DFT results

We ran PBE0@PBE on HfO4Sn (Cmmm) (uniaxial [010] strain of -2%) and found that its calculated bandgap is 5.0 eV.

When unstrained HfS1.2Se0.8 (alloy, CdI2-type layered hexagonal, P-3m1) is measured, the band gap is 1.66 eV (300 K, optical absorption). When ordered HfS1.2Se0.8 (P3m1) (biaxially strained by +2% in the (0001) plane) is calculated with HSE06@PBE, the calculated bandgap is 1.3 eV.

We ran PBE on GeLaPt2Si (Pmm2) (biaxially strained by +4.5% in the (100) plane) and found that its calculated bandgap is 0.0 eV.

In experiments on Gd2O3 (bixbyite, Ia-3), the band gap is 5.3 eV. We ran HSEsol on hexagonal Gd2O3 (P-3m1) (remark: doubtful: the k-points may have missed a band edge, or a crossing of bands) and found that its calculated bandgap is 5.5 eV.

When C3GeSi3Sn (P3m1) (at 4.5 gigapascals) is calculated with rev-vdW-DF2, the calculated bandgap is 0.0 eV.

We ran LDA on CTa (P-6m2) (lattice fixed to that of TaN) and found that its calculated bandgap is 0.0 eV.

We ran HSE06@PBE on Al2LaO6Y (R32) and found that its calculated bandgap is 6.7 eV.

When a 2D slab of AsBi3Se6 (uniaxial Δa/a0 = +2.4%, with a the shortest lattice vector) is calculated with PBE, the calculated bandgap is 0.6 eV.

In experiments on unstrained AgBiI4 (rudorffite, hexagonal setting, R-3m), the band gap is 1.72 eV (powder, UV-vis diffuse reflectance). When AgBiI4 (Imma) ([100]–[001] shear strain: +1.5%) is calculated with vdW-DF, the calculated bandgap is 1.0 eV.

When AlMo6Ti (Pm-3) (uniaxial strain ∥ [111]: +3%, transverse dimensions constant) is calculated with RPBE, the calculated bandgap is 0.0 eV.

When MoSe2Te2Ti (P-6m2) (biaxially strained by -0.8% in the (0001) plane) is calculated with PBE+D3(BJ), the calculated bandgap is 0.0 eV.

Experiment gives unstrained Zr0.5Ti0.5O2 (alloy, Pbcn) a band gap of 3.65 eV (diffuse reflectance at room temperature). When ordered Zr0.5Ti0.5O2 (C2) (lattice fixed to that of ZrSnO4) is calculated with r2SCAN, the calculated bandgap is 4.1 eV.

We ran PBE on HfNb2O9Pb3 (Cmmm) (biaxially strained by -1% in the (100) plane) and found that its calculated bandgap is 0.0 eV.

We ran PBEsol on a sheet of ZrSSe and found that its calculated bandgap is 0.6 eV.

As measured, O3SrTi (Pm-3m) has a band gap of 3.2 eV (powder, photoelectrochemical photocurrent spectrum). We ran HSE06 on O3SrTi (Amm2) and found that its calculated bandgap is 3.4 eV.

We ran PBEsol on Si6Ta2Ti (C222) (uniaxial [010] strain of -2%) and found that its calculated bandgap is 0.0 eV.

We ran PBEsol on Si7Ge3Sn4 (Imm2) and found that its calculated bandgap is 0.0 eV.

When AlB5N3Sb3 (C2) is calculated with PBEsol, the calculated bandgap is 0.5 eV.

Experiment gives GaN (P63mc) a band gap of 3.4 eV (wurtzite, at Γ). When GaN is calculated with PBEsol, the calculated bandgap is 1.9 eV.

We ran GW (G0W0 from PBE) on ordered Ga0.5Al1.5S3 (R3) (biaxially strained by +1.6% in the (0001) plane) and found that its calculated bandgap is 2.8 eV.

We ran HSE06+D3(BJ)-ATM on AlInN6Sc4 (Pm) and found that its calculated bandgap is 2.0 eV.

We ran LDA on H4Zr (Cmcm) and found that its calculated bandgap is 1.1 eV.

When HfMoN2 (P-3m1) (at 7.5 gigapascals) is calculated with AM05, the calculated bandgap is 0.0 eV.

We ran LDA on Ta2TiW3 (P2/m) (biaxially strained by +1.2% in the (100) plane) and found that its calculated bandgap is 0.0 eV.

We ran r2SCAN on Ag3AuIn3Sb (Pmm2) and found that its calculated bandgap is 0.0 eV.

When Zr4PtZn (C2/m) (+2% biaxial strain in the (001) plane, other dimensions held) is calculated with PW91, the calculated bandgap is 0.0 eV.

When ordered In0.5Ga0.5YN2 (P-42m) (biaxially strained by +1.5% in the (100) plane) is calculated with AM05, the calculated bandgap is 0.4 eV.

When SnSi3O8 (Cmmm) is calculated with B3LYP, the calculated bandgap is 5.7 eV.

When Si0.5Ge0.5 (alloy, amorphous) is measured, the optical gap is 1.43 eV (film, hydrogenated a-Si,Ge:H, about 50 at.% Ge, magnetron sputtered, Tauc plot). We ran GFN1-xTB (tight binding) on ordered Si0.5Ge0.5 (R-3m) (biaxially strained by -1% in the (11-20) plane) (remark: doubtful: the gap is so narrow that the bands may be crossed or inverted) and found that its calculated bandgap is 0.1 eV.

We ran PBE on C2CoMnO6 (R-3) and found that its calculated bandgap is 0.3 eV.

When ordered Mg0.5Cd0.5GaAlO4 (Imm2) (uniaxial [100] strain of -1%) is calculated with HSE06@PBE, the calculated bandgap is 4.5 eV.

We ran HSE06@PBE on B6N5P (P-62m) and found that its calculated bandgap is 1.9 eV.